Calculated properties

Eu2Zn5In [Cmcm, no. 63] | PBE+U | energy of formation: -0.27 eV per atom
BaMgC2O6 [R-3c, no. 167] | LDA | energy of formation: -2.47 eV per atom [measured: formation enthalpy -2351 kJ/mol, or -2.437 eV/atom (298.15 K, temperature dependence of the solubility product)]
ordered TaWS2Te1.5Se0.5, nanosheet | MACE-MPA-0 (machine-learned potential) | energy of formation: -0.61 eV per atom
SbTiO3 [R3m] | r²SCAN | energy of formation: -2.22 eV per atom
W2TiVSe8 [Cmm2, no. 35] | PBEsol | energy of formation: -0.46 eV per atom
TaNbN2 [P-6] | PBE+rVV10L (remark: doubtful: it includes the strain energy of another functional's geometry) | energy of formation: -1.21 eV per atom
ScIn3O6 [Cm, no. 8] | PW91 | energy of formation: -2.03 eV per atom
SnPtTe4 [P-3m1] | WC (remark: doubtful: it includes the strain energy of another functional's geometry) | energy of formation: -0.21 eV per atom
ordered TiReS3.5Se0.5 [P3m1, no. 156] | optB88-vdW (remark: doubtful: it includes the strain energy of another functional's geometry) | energy of formation: -0.85 eV per atom
ordered Rb0.5Na0.5O4I [R-3m, no. 166] | SevenNet-l3i5+D3(BJ) (machine-learned potential) | energy of formation: -0.78 eV per atom
SnCdO2 [P4mm] | PBE+D3(BJ) | energy of formation: -1.02 eV per atom
ordered W0.75Mo0.25Ge0.25Si1.75 [Imm2, no. 44] | PBEsol | energy of formation: -0.42 eV per atom